{"compound": "rhombohedral zirconium(IV) selenide (ZrSe2)", "space_group": "R-3m", "system": "(0001) face, Se termination above Zr, from the bulk band edges", "experiment": "ZrSe2 (P-3m1): electron affinity = 5.02 eV ((001) face, photoemission threshold minus known band gap)", "method": "r²SCAN+rVV10", "electron affinity (EA) [eV]": 5.39}
{"compound": "orthorhombic ZnFeF4", "space_group": "Cmmm", "system": "(110) face, F termination above Fe, from the bulk band edges", "method": "r²SCAN+U", "electron affinity (EA) [eV]": 3.85}
{"compound": "Ca2CuF8", "space_group": "C2/m", "system": "(110) surface, ending in F over F and Cu, from the bulk band edges", "method": "HSE06 hybrid DFT", "remark": "The electron affinity lies outside the usual range, so it may be wrong", "ionization potential [eV]": 10.42}
{"compound": "trigonal BiFeIrO6", "space_group": "P-31c", "method": "r2SCAN meta-GGA", "saturation magnetization [T]": 0.11, "spin polarization P at the Fermi energy [%]": -96}